Compound, Space group, System, Functional, Remark, Result, measured
InGaSe2, -, "2D sheet, in-plane strain: +1%, biaxial", MACE-MPA-0 (machine-learned potential), -, softest optical mode frequency at q = 0 (negative if unstable) 48.92 cm^-1, -
orthorhombic V2W2CN3, #25, -, MACE-MPA-0 (machine-learned potential), -, softest optical mode frequency at q = 0 (negative if unstable) 99.67 cm^-1, -
alpha-cristobalite germanium dioxide, #92, +1.2% (001) biaxial strain, PET-OMat-S (machine-learned potential), -, volume 16.0 Å^3/atom, unstrained GeO2 (P42/mnm): volume = 9.26 Å³/atom (diffraction)
rhombohedral InAlO3, #161, -, GGA-PBE, -, electron effective mass 0.29 m_e, -
trigonal Pt2HgTe3, #164, -2% (0001) biaxial strain, r²SCAN, -, average DOS within approximately ±0.4 eV of the Fermi level 0.218 states/eV per atom; strain energy per atom 7.396 meV/atom; mean biaxial stress (tension positive) -2.301 GPa, -
tetragonal SnCrO5, #107, external pressure of 1.5 GPa, GGA-PBE, doubtful, volume 17.2 Å^3/atom, -
rhombohedral Ni3In2PBr, #160, -, r²SCAN, doubtful: it includes the strain energy of another functional's geometry, formation energy from the elements -0.27 eV atom⁻¹, -
Cd4S2SeTe, Cm, -, DFT-LDA, doubtful: the gap is so narrow that the bands may be inverted, hole effective mass m_h* harmonically averaged over directions 0.136 m_e, -
rhombohedral Ta3Zr2N5, #166, -, MACE-MPA-0 (machine-learned potential), without LO-TO splitting, highest optical phonon frequency at Γ 494 cm^-1, -
manganese aluminum boride MAB phase, -, +1% uniaxial strain parallel to [100], GGA-PBE, -, net magnetization 0.15 Bohr magnetons per atom, -
Heusler VCo2Sn, -, -, GGA-PBE, -, net magnetization 0.75 Bohr magnetons per atom, saturation moment per atom = 0.302 μB (L2_1 Heusler)
monoclinic Al4N3F3, #5, -, GGA-PBE, -, shortest bond length from Al to its first coordination sphere 1.854 Å; maximum distance from Al to its first-shell neighbors 2.142 Å, -
monoclinic CrPb2O5, #12, -0.8% uniaxial strain parallel to [100], r²SCAN, -, unit-cell edge length a 13.88 Å; unit-cell edge length b 5.722 Å; lattice constant c 7.157 Å; mass per unit volume 7.003 g/cm^3; mean NN distance 1.891 Å; shortest bond length from Cr to its first coordination sphere 1.641 Å, "CrPb2O5 (C2/m): a = 14.001, b = 5.675, c = 7.137 Å (on the paper's own axes); unstrained CrPb2O5 (phoenicochroite, C2/m): density = 7.073 g/cm³ (from unit cell, X-ray)"
zirconium carbosulfide MAX phase, #194, +2.4% (11-20) biaxial strain, GGA-PBEsol, -, average DOS within approximately ±0.2 eV of the Fermi level 0.198 states/eV per atom; strain energy per atom 19.27 meV/atom; mean biaxial stress (tension positive) 8.405 GPa, -
BaMn3Sn4O12, Im-3, -, PBE+U, -, net magnetization 0.25 Bohr magnetons per atom, -
rhombohedral HgBiO2, #166, -, r²SCAN, doubtful: it includes the strain energy of another functional's geometry, total energy with respect to the P63/mmc structure -1.04 meV/atom, -
15R-ZnS, R3m, -, Stillinger-Weber (force field), -, volume 19.7 Å^3/atom, "volume = 19.85 Å³/atom (15-layer polytype, diffraction)"
PbHgS2, R3m, at 3 GPa, r2SCAN+D3(BJ), -, calculated lowest direct band-gap energy E_dir 1.355 eV, -
In2TeSe, -, 2D sheet, r²SCAN, doubtful, electron affinity (EA) 4.09 eV, -
tetragonal MnFeNi6, #123, +1% (100) biaxial strain, MACE-MPA-0 (machine-learned potential), -, volume 11.4 Å^3/atom, -
NaMgAs, P4/nmm, -2.4% biaxial strain in the (001) plane, GGA-PBE, -, softest optical mode frequency at q = 0 (negative if unstable) 95.09 cm^-1, -
trigonal GeSi3, #156, -, r²SCAN, -, calculated band-gap energy 0.59 eV, -
monoclinic TiGeSiO6, #3, -, r²SCAN, doubtful, electron effective mass 3.22 m_e, -
PdFe, P-6m2, -, BLYP, -, average DOS within approximately ±0.2 eV of the Fermi level 1.048 states/eV per atom; average band velocity magnitude at E_F 3.167 10⁵ m/s; spin polarization near the Fermi level -73.45 %; maximum site-projected spin moment 2.911 Bohr magnetons; polarization-averaged intraband plasma energy 5.830 eV; ω_p (basal plane) 6.147 eV, "PdFe (CuAuI type, P4/mmm): ordered moment = 2.85 μB (for Fe)"
tetragonal Y2ScInN4, #119, +1.5% (001) biaxial strain, MACE-MPA-0 (machine-learned potential), -, strain energy per atom 5.823 meV/atom; mean biaxial stress (tension positive) 4.396 GPa, -
orthorhombic K2NaGaP2, #72, "uniaxial ε_[010] = +3%, ε_⊥ = 0", PBE+D4, doubtful, hole effective mass m_h* harmonically averaged over directions 0.496 m_e, -
trigonal Ge5Si7, #156, -0.5% (10-10) biaxial strain, HSE, -, calculated band-gap energy 0.69 eV, -
monoclinic CdZn3Se2Te2, #6, -, Stillinger-Weber (force field), -, volume 26.7 Å^3/atom, -
orthorhombic iron monoantimonide, #63, -2.4% (001) biaxial strain, GGA-PBEsol, -, unit-cell edge length a 3.870 Å; unit-cell edge length b 6.648 Å; lattice constant c 5.077 Å; mass per unit volume 9.031 g/cm^3; mean NN distance 2.550 Å; shortest bond length from Fe to its first coordination sphere 2.538 Å, "unstrained FeSb (hexagonal, P63/mmc): density = 8.05 g/cm³ (X-ray diffraction)"
MgSiO3, R3m, -, rev-vdW-DF2, -, volume 11.2 Å^3/atom, MgSiO3 (Pbca): volume = 10.41 Å³/atom (diffraction)
MgSc2N2F2, F-43m, -, r²SCAN, -, "mass per unit volume 3.260 g/cm^3; mean NN distance 2.051 Å; unit-cell edge length a 9.023 Å; ⟨d_NN⟩ (Sc site, 3-fold coordination) 2.057 Å", -
monoclinic Cr2HfTiN4, #10, [100]–[010] shear strain: +3.6%, TPSS, doubtful, average DOS within approximately ±0.2 eV of the Fermi level 0.243 states/eV per atom; spin polarization near the Fermi level -77.29 %; maximum site-projected spin moment 2.334 Bohr magnetons, -